Within HSE06, a (100)-oriented surface of tetragonal MgMnCu2S4 in I-42m, #121 (10.6 Å thick) is found to have a largest spin moment on one atom of 4.270 μB.
A (010)-oriented surface of orthorhombic SrCrMn2F8 in Cmmm, #65 (11.1 Å thick) was studied in HSE06 (remark: not the ground state), where its largest spin moment on one atom equals 4.467 μB.
A neutral Ir vacancy in K2IrO4 in C2/m (28-atom cell) was studied in r2SCAN+D3(BJ)-ATM (remark: doubtful: differences from other cells or methods may come from unequal k-meshes, smearings or other settings), where its largest spin moment on one atom equals 0.980 μB.
N substituting for O (next to 2 Cu and 2 Mg) in MgCu2O4 in Imma (6.25% N) was studied in HSE06, where its largest spin moment on one atom equals 1.008 μB.
tetragonal VNbO4 in I4_1/a, #88 was studied in PBEsol, where its largest spin moment on one atom equals 1.304 μB.
Within PBEsol, orthorhombic MnSeO4 in Pnma, #62 (remark: not the ground state) is found to have a largest spin moment on one atom of 4.170 μB. As measured, MnSeO4 (Pnma) has an ordered moment of 4.95 μB (β, ZnSO4 type, for Mn, 5 K, neutron diffraction).
Within vdW-DF2, monoclinic BaRuO4F in C2/m, #12 is found to have a largest spin moment on one atom of 0.523 μB.
Within PBEsol, cubic Rb2CaNiF6 in Fm-3m, #225 is found to have a largest spin moment on one atom of 1.686 μB.
Within r2SCAN+rVV10, Rb5Co2O4 in P-1 is found to have a largest spin moment on one atom of 2.345 μB.
Within HSE06, a (11-20)-oriented surface of rhombohedral BaCoF6 in R-3m, #166 (10.9 Å thick) (remark: doubtful: the cell isn't fully relaxed) is found to have a largest spin moment on one atom of 3.588 μB.
Within MGGAC, monoclinic MnCl4 in C2/c, #15 is found to have a largest spin moment on one atom of 2.963 μB.
Within r2SCAN, the Si_Bi defect in tetragonal Ca4BiTe2I in I4/mmm, #139 (1/4 substitution) (remark: doubtful) is found to have a largest spin moment on one atom of 0.407 μB.
tetragonal Cu2MnSiS4 in I-42m, #121 was studied in r2SCAN+rVV10, where its largest spin moment on one atom equals 4.314 μB. Experimentally, Cu2MnSiS4 (Pmn21) has an ordered moment of 4.1 μB (for Mn, give or take 0.1, at 2 K, by neutron diffraction, on a powder).
trigonal Mg3MnN3 in P3, #143 was studied in PBEsol, where its largest spin moment on one atom equals 1.489 μB.
A (100)-oriented surface of orthorhombic LuCoH3 in Cmcm, #63 (3.5 Å thick) was studied in r2SCAN+rVV10, where its largest spin moment on one atom equals 0.975 μB.
Within HSE06, the (001) surface of K2IrBr6 in C2/m (5.9 Å film) is found to have a largest spin moment on one atom of 0.687 μB.
Within WC, NiPO4 in I41md is found to have a largest spin moment on one atom of 0.828 μB.
The Ge_Te defect in NiAs-type MgTe (x_Ge = 4.17%) was studied in r2SCAN (remark: doubtful), where its largest spin moment on one atom equals 0.742 μB.
The neutral Ga_As defect (site 2 of 4) in triclinic GaAl2As2Sb in P1, #1 (calculated in a cell of 48 atoms) was studied in DD-r2SCANH, where its largest spin moment on one atom equals 0.172 μB.
A (001)-oriented surface of cubic Cr4SnS8 in F-43m, #216 (10.0 Å thick) was studied in HSE12s, where its largest spin moment on one atom equals 3.044 μB.
Within LDA, a (11-20)-oriented surface of trigonal KGeVCl6 in P312, #149 (9.8 Å thick) is found to have a largest spin moment on one atom of 1.883 μB.
Within r2SCAN+rVV10, the neutral V_N defect (site 2 of 2) in orthorhombic Ca3CrN3 in Cmcm, #63 (calculated in a cell of 28 atoms) (remark: doubtful: differences from other cells or methods may come from unequal k-meshes, smearings or other settings) is found to have a largest spin moment on one atom of 1.886 μB.
The (001) surface of Rb2CuCl2Br2 in Cmce (10.7 Å film) was studied in PBEsol, where its largest spin moment on one atom equals 0.475 μB.
Within PBEsol, a (100)-oriented surface of tetragonal UOS in P4/nmm, #129 (3.7 Å thick) is found to have a largest spin moment on one atom of 1.574 μB.
Within TASK, monoclinic KCeSiS4 in P2_1/m, #11 is found to have a largest spin moment on one atom of 0.957 μB.
Within vdW-DF, orthorhombic IrIn2BiO8 in Cmmm, #65 (remark: not the ground state; doubtful: the moment doesn't fit the electron count, so bands are partly filled on this k-mesh) is found to have a largest spin moment on one atom of 0.851 μB.
The C_O defect in scheelite-type LuVO4 in I4_1/a, #88 (1/16 substitution) was studied in HSE06 (remark: doubtful: differences from other cells or methods may come from unequal k-meshes, smearings or other settings), where its largest spin moment on one atom equals 0.920 μB.
The Bi_Ni defect (6-fold site) in hexagonal Ni2Mo3O8 in P6_3mc, #186 (1/4 substitution) was studied in LDA+U (remark: doubtful: the cells may differ in a second way, such as a distortion that only some of them made, so their differences needn't come from the stated change), where its largest spin moment on one atom equals 1.702 μB.
Within PBEsol, the neutral H_i defect in trigonal KInW2O8 in P-3m1, #164 (calculated in a cell of 36 atoms) (remark: doubtful: two programs disagree under PBEsol) is found to have a largest spin moment on one atom of 0.334 μB.
A (100)-oriented surface of tetragonal Fr2MoOCl5 in I4mm, #107 (10.9 Å thick) was studied in HSEsol, where its largest spin moment on one atom equals 0.478 μB.
A (100) film of KMnF3 (thickness ≈ 9 Å, H substituted for the outermost F) was studied in HSE06, where its largest spin moment on one atom equals 4.443 μB.
Within WC, natrochalcite-type NaH3Co2Mo2O10 is found to have a largest spin moment on one atom of 2.576 μB.